| Compound | Symmetry | System | Theory | Calculated band gap [eV] | experiment |
|---|---|---|---|---|---|
| KO4Cl | F-43m, cubic | 1.5 GPa | HSE06@PBE | 7.17 | KO4Cl (Pnma) at ambient pressure: band gap = 6.0 eV (approximate value) |
| Sc6NiTe2 | P-62m, hexagonal | -1.6% uniaxial strain parallel to [11-20] | PBEsol | 0.00 | unstrained Sc6NiTe2 (P-62m): band gap = 0 eV (a metal, no gap) |
| CdInS2Br | C2/m | - | HSE06@PBE | 2.25 | - |
| InP (indium phosphide) | - | -2.25% uniaxial strain parallel to [110] | r2SCAN | 0.97 | unstrained InP (zincblende, F-43m): band gap = 1.34 eV (300 K, direct) |